Calculated properties

crystal, space group, functional, volume per atom [Å³ per atom], experimental value
Ba3Fe3O6(BO3)2, R-3m, r²SCAN+U, 13.2, -
CaCuP, P63/mmc, r2SCAN meta-GGA, 18.3, -
MoV5Ge2B, Amm2, r2SCAN meta-GGA, 13.0, -
Nb2AsTe2, R-3m, r²SCAN+rVV10, 24.2, -
InLiCs2F6, R-3m, r2SCAN meta-GGA, 17.0, -
VLi3O4, P-43m, r²SCAN+U, 10.5, VLi3O4 (Pmn21): volume 10.65 Å³/atom (diffraction)
Os2SiB2, I4/mmm, r2SCAN meta-GGA, 10.6, -
Mo2AgLuO8, I-4, r²SCANh, 12.5, -
Ga2Ni3Sc3Si, P-62m, r2SCAN meta-GGA, 15.2, -
InCsSe2, I4/mcm, r²SCAN+rVV10, 32.7, -
Mn2NaKO4, P21/m, r²SCAN+U+rVV10, 11.9, -
BiMgK, P4/nmm, HSE06 hybrid DFT, 33.7, -
double perovskite MgBa2TeO6, -, HSE06 hybrid DFT, 13.4, -
Pb2TiSnO6, P4mm, r²SCANh, 13.1, -
VThB4, Cmmm, DFT (PBE), 10.9, -
CsKNaSb, F-43m, r2SCAN meta-GGA, 36.4, -